With PBEsol+SOC, we obtain for KHgF₃ [Pm3̄m] (remark: doubtful: it includes the strain energy of another functional's geometry) a formation energy of -1.92 eV per atom.
Calculations on MnIrCoSn [F4̄3m] (under uniaxial strain of -2% in the [110] direction) with PBEsol+DMFT yield a largest lasting moment of a d shell in the paramagnet of 3.692 μB and a largest instantaneous moment of a d shell of 3.825 μB.
With TM, we obtain for UCoGa [P6̄2m] (ε_biax = +2.4% in the (0001) plane) a density of states within about 0.2 eV of the Fermi level of 1.019 states/eV per atom, a spin polarisation near the Fermi level of 32.43 % and a largest spin moment on one atom of 1.588 μB.
Calculations on Ag₂AsOF₅ [Imm2] (ε_biax = +1% in the (001) plane) with HSE06 yield an onset of strong absorption (10 per μm) of 6.946 eV, a reflectance at 589 nm of 3.296 %, a refractive index at 589 nm of 1.444, an extinction coefficient at 589 nm of 0.000, a refractive index at 193 nm of 1.558 and an extinction coefficient at 193 nm of 0.081.
With HSE06, we obtain for CoMnNi₄ [Pm] a net magnetic moment of 1.46 μB per atom.
With r2SCAN+rVV10, we obtain for Sc₄ZrFe₅ [P4/mmm] a net magnetic moment of 0.72 μB per atom.
Calculations on ZnZr₄In₅ [P4/mmm] with vdW-DF3-opt2 yield a volume of 21.3 Å³ per atom.
Calculations on Ga₄Al₄TeSe₇ [P3m1] (ε_biax = -0.75% in the (0001) plane) with HSE06+D3(BJ) yield a theoretical smallest direct gap of 1.861 eV.
Calculations on CoPt₇Si₂ [I4/mmm] with PBEsol yield a density of states within about 0.2 eV of the Fermi level of 0.747 states/eV per atom, a spin polarisation near the Fermi level of -47.71 % and a largest spin moment on one atom of 2.092 μB.
With PBEsol, we obtain for Cu₂HgSnS₄ [I4̄2m] (at a pressure of 6 GPa) a theoretical band gap of 0.00 eV. Measurements on Cu2HgSnS4 (I-42m) at ambient pressure find a band gap of 0.9 eV (powder, diffuse reflectance).
Calculations on TiZnSn [P6₃/mmc] with r2SCAN+D3(BJ)-ATM yield a volume of 17.6 Å³ per atom.
With SevenNet-l3i5 (machine-learned potential), we obtain for Sr₄PbSe₅ [I4/mmm] a bulk modulus of 41 GPa.
With PBEsol, we obtain for Y₂ScIrAl₃Sn₂ [Amm2] a density of states within about 0.2 eV of the Fermi level of 0.269 states/eV per atom, a shear modulus (Hill average) of 62.95 GPa, a Young's modulus (Hill average) of 153.8 GPa, a Poisson's ratio (Hill average) of 0.222, a longitudinal speed of sound in a polycrystal of 5.172 km/s and a transverse speed of sound in a polycrystal of 3.091 km/s.
With LDA, we obtain for Cd3Be5S4Se4 [P3m1] (at 16 GPa) a theoretical smallest direct gap of 0.250 eV.
With PBEsol, we obtain for hexagonal La2O3 [P-3m1] a theoretical band gap of 3.78 eV. In experiments on it, the band gap is 5.7 eV.
With MS1, we obtain for Ca₅B₃O₉F [Cm] ([100], [010] shear strain component = +6.75%) (remark: doubtful) a hole mass (harmonic mean over directions) of 7.062 m_e.
Calculations on Ru₂GeSi [P2₁] (ε_biax = +1.2% in the (010) plane) with r2SCAN+rVV10 yield an energy relative to the unstrained cell of 3.343 meV/atom and a mean in-plane stress, positive in tension of 3.262 GPa.
Calculations on simple hexagonal elemental silicon [P6/mmm] (relaxed from P6/mmm) with r2SCAN yield a density of states within about 0.4 eV of the Fermi level of 0.350 states/eV per atom.
With SOGGA, we obtain for KBaP [F4̄3m] a shear modulus (Hill average) of 12.31 GPa, a Young's modulus (Hill average) of 32.01 GPa, an elastic constant C11 of 50.20 GPa, an elastic constant C12 of 14.92 GPa and an elastic constant C44 of 9.64 GPa.
With PBEsol+DMFT, we obtain for TlCuF₃ [Pm3̄m] a largest lasting moment of a d shell in the paramagnet of 0.962 μB and a largest instantaneous moment of a d shell of 0.982 μB.
With HSE06+D3, we obtain for HfSn₂Se₆ [R3̄] (ε_biax = -1% in the (0001) plane) a theoretical band gap of 1.08 eV.
With optB88-vdW, we obtain for HfTiVTe₆ [P3m1] a net magnetic moment of 0.14 μB per atom.
Calculations on MgAu5Ag2 [I4/mmm] with PET-MAD-S 1.6 (machine-learned potential) yield a shear modulus (Hill average) of 24.76 GPa, a Young's modulus (Hill average) of 68.83 GPa, an elastic constant C11 of 125.5 GPa, an elastic constant C12 of 92.05 GPa, an elastic constant C13 of 93.54 GPa and an elastic constant C33 of 127.9 GPa.
With r2SCAN, we obtain for Ir8Ni [I4/mmm] (at 10 GPa) a density of states within about 0.2 eV of the Fermi level of 1.029 states/eV per atom.
Calculations on CaFeBi₂O₆ [R3] with PET-OMat-S (machine-learned potential) yield a lowest optical phonon at the zone centre (negative if imaginary) of 104.1 cm⁻¹.
Calculations on Ti₂TaNbCo₄Al₄ [Cm] with vdW-DF2 yield a volume of 14.7 Å³ per atom.
With r2SCAN, we obtain for MgCdHg4S6 [Cm] (+0.8% uniaxial strain along [100]) a theoretical smallest direct gap of 0.747 eV.
Calculations on Cs₃AsS₄ (cesium tetrathioarsenate) [I4̄3m] with r2SCAN+D3(BJ)-ATM yield a hole mass (harmonic mean over directions) of 2.605 m_e.
With LDA, we obtain for K2NiF4-type Ca2GeO4 [I4/mmm] (+0.75% biaxial strain in the (100) plane) a theoretical smallest direct gap of 3.658 eV.
Calculations on Al₆AsP₅ [Cm] (under uniaxial strain of +1% in the [001] direction) with LAK yield a theoretical band gap of 2.26 eV.
Calculations on beta-NbPt₃ (ε_biax = -2.4% in the (010) plane) with r2SCAN yield a lattice constant a of 4.780 Å, a lattice constant b of 5.701 Å, a lattice constant c of 9.123 Å, a density of 18.43 g/cm³, a mean distance to the nearest neighbour of 2.716 Å and a shortest distance from Pt to its first shell of neighbours of 2.684 Å. Measurements on NbPt3 (P21/m) find b = 5.537 Å (on the paper's own axes).
Calculations on InGaWO₆ [P3̄1c] with HSE06 yield a volume of 11.4 Å³ per atom.